{"compound": "Y2CrMnO6", "space_group": "P21/c", "system": "neutral Mn-on-Y antisite, 40-atom cell", "method": "vdW-DF2", "remark": "not the ground state; doubtful: the moment doesn't fit the electron count, so bands are partly filled on this k-mesh", "total magnetization of the cell [Bohr magnetons]": 30.75, "maximum local spin moment [Bohr magnetons]": 4.407}
{"compound": "GaNi4Ta", "space_group": "C2/m", "system": "(100) slab, 6.4 Å film", "method": "GGA-PBEsol", "surface energy per unit area [J m-2]": 2.05}
{"compound": "CrRh5", "space_group": "P-62m", "system": "(10-10) surface, 12.0 Å film", "method": "HSE06 hybrid DFT", "average DOS within approximately ±0.2 eV of the Fermi level [states/eV per atom]": 0.802}
{"compound": "NaLi2CrO4", "space_group": "I-42m", "system": "(100) surface, 12.5 Å film", "method": "HSE06 hybrid DFT", "net magnetic moment μ [μB per atom]": 0.12}
{"compound": "MnK3H5", "space_group": "I4/mcm", "system": "neutral vacant K site (VK) (10-fold site), 36-atom cell, from the pure elements", "method": "MACE-MPA-0 (machine-learned potential)", "remark": "not the ground state", "energy of formation [eV]": 1.12}
{"compound": "Sr4LiB3N6", "space_group": "Im-3m", "system": "neutral vacant B site (VB), 28-atom cell, from the pure elements", "method": "optB88-vdW", "remark": "doubtful: it includes the strain energy of another functional's geometry", "energy of formation [eV]": 4.98}
{"compound": "HfTiMnRh", "space_group": "P4mm", "system": "(110) surface, 4.4 Å film", "method": "r2SCAN meta-GGA", "remark": "doubtful", "surface energy per unit area [J m-2]": 1.93}
{"compound": "Au3GeSb", "space_group": "P-1", "system": "(010) slab, 18.7 Å film", "method": "vdW-DF2", "theoretical E_gap [eV]": 0.00}
{"compound": "AlZnSbTe", "space_group": "R3m", "method": "HSE06 hybrid DFT", "theoretical E_gap [eV]": 1.99}
{"compound": "CuNiCoTi", "space_group": "P4mm", "system": "(110) slab, 6.3 Å film", "method": "DFT-LDA", "theoretical E_gap [eV]": 0.00}
{"compound": "zinc telluride", "method": "MN15", "theoretical largest spacing between adjacent energy levels near the Fermi level [eV]": 3.130, "theoretical ε(lowest unoccupied) − ε(highest occupied) [eV]": 3.130, "lab value": "band gap = 2.26 eV (bulk)"}
{"compound": "PdNiZnIn", "space_group": "F-43m", "method": "HSE06 hybrid DFT", "remark": "doubtful: it includes the strain energy of another functional's geometry", "enthalpy of formation [eV atom⁻¹]": -0.42}
{"compound": "TaHfSb2", "space_group": "P2_1", "method": "r²SCAN+SOC", "volume per atom [Å³ per atom]": 20.9}
{"compound": "cadmium diphosphide", "space_group": "Pna2_1", "system": "Li substitutional on Cd (LiCd), 1 in 8", "method": "DD-PBE0", "theoretical largest spacing between adjacent energy levels near the Fermi level [eV]": 1.753, "theoretical ε(lowest unoccupied) − ε(highest occupied) [eV]": 0.000, "lab value": "undoped CdP2 (P43212): band gap = 2.06 eV (single crystal, 300 K)"}
{"compound": "Co4NiSi10", "space_group": "I4/mmm", "system": "Ir substituting for Co (site 2 of 2), 12.5% Ir", "method": "PBEsol+DMFT", "long-time d-shell moment in the paramagnet (maximum over sites) [Bohr magnetons]": 0.050, "largest unscreened (instantaneous) d-shell local moment [Bohr magnetons]": 1.277}
{"compound": "V2TiBaO8", "space_group": "P-3m1", "method": "GW (G0W0@r²SCAN)", "theoretical minimum vertical band gap [eV]": 4.276}
{"compound": "Sn2NbSe3S3", "space_group": "Cm", "method": "r²SCAN-L", "average DOS within approximately ±0.4 eV of the Fermi level [states/eV per atom]": 0.266}
{"compound": "ZrKTe2", "space_group": "R3m", "system": "(11-20) slab, 8.1 Å film", "method": "HISS+SOC", "remark": "doubtful", "theoretical E_gap [eV]": 0.23}
{"compound": "MoFeIr6", "space_group": "P4/mmm", "method": "r2SCAN meta-GGA", "remark": "not the ground state", "average DOS within approximately ±0.4 eV of the Fermi level [states/eV per atom]": 0.688, "spin polarization P close to the Fermi level [%]": 14.76, "maximum local spin moment [Bohr magnetons]": 3.390}
{"compound": "LaCa4", "space_group": "R-3m", "system": "neutral vacant Ca site (VCa) (next to 12 Ca), 35-atom cell", "method": "HSE06 hybrid DFT", "average DOS within approximately ±0.4 eV of the Fermi level [states/eV per atom]": 1.075}
{"compound": "BeLiNaGeSe4", "space_group": "I-4", "method": "MACE-MPA-0+D3(BJ) (machine-learned potential)", "Voigt–Reuss–Hill shear modulus [GPa]": 14.59, "VRH Young's modulus [GPa]": 38.90, "elastic constant C11 [GPa]": 79.10, "elastic constant C12 [GPa]": 32.79, "elastic constant C13 [GPa]": 34.47, "elastic constant C33 [GPa]": 33.74}
{"compound": "Ga3PtLa", "space_group": "I4mm", "system": "(100) slab, 10.8 Å film", "method": "HSE06 hybrid DFT", "average DOS within approximately ±0.2 eV of the Fermi level [states/eV per atom]": 0.450}
{"compound": "NbHfTiC3", "space_group": "I4mm", "system": "(110) slab, 4.5 Å film", "method": "r2SCAN meta-GGA", "surface energy per unit area [J m-2]": 1.85}
{"compound": "PdRhSrP2", "space_group": "I-4m2", "system": "In substitutional on Pd (InPd), 1 in 5", "method": "r²SCAN-L", "average DOS within approximately ±0.4 eV of the Fermi level [states/eV per atom]": 0.538}
{"compound": "Mo4WCr7V2Ta2", "space_group": "I-42m", "method": "optPBE-vdW", "theoretical E_gap [eV]": 0.00}
{"compound": "Ni3Pt2Co2", "space_group": "C2/m", "method": "HSE06 hybrid DFT", "maximum local spin moment [Bohr magnetons]": 2.233}
{"compound": "Sc4Mg5", "space_group": "I4/mmm", "system": "neutral vacant Mg site (VMg) (next to 8 Mg and 4 Sc), 27-atom cell", "method": "r²SCAN+rVV10", "remark": "doubtful: the average over energy may be far from the value at the Fermi level itself, and can even change the other way", "average DOS within approximately ±0.4 eV of the Fermi level [states/eV per atom]": 0.885}
{"compound": "Sn2Ca4S3O5", "space_group": "Pm", "method": "GAM", "electron effective mass m* [m0]": 0.35}
{"compound": "Ca2IrSi", "space_group": "R3m", "system": "neutral Ir vacancy, 28-atom cell, from the pure elements", "method": "DFT-LDA", "remark": "doubtful: it includes the strain energy of another functional's geometry", "energy of formation [eV]": 2.27}
{"compound": "Ca2CdAsBi", "space_group": "Cmc2_1", "system": "(100) slab, 6.7 Å film", "method": "r2SCAN meta-GGA", "CBM depth below vacuum [eV]": 3.70}
{"compound": "ordered RhZn2Ge0.5Si0.5", "space_group": "P-6m2", "system": "(11-20) slab, 10.2 Å film", "method": "r2SCAN meta-GGA", "theoretical E_gap [eV]": 0.00}
{"compound": "LaBiIn2O6", "space_group": "Pmn21", "method": "HSE06 hybrid DFT", "average distance from La to its 8 nearest neighbors [Å]": 2.605}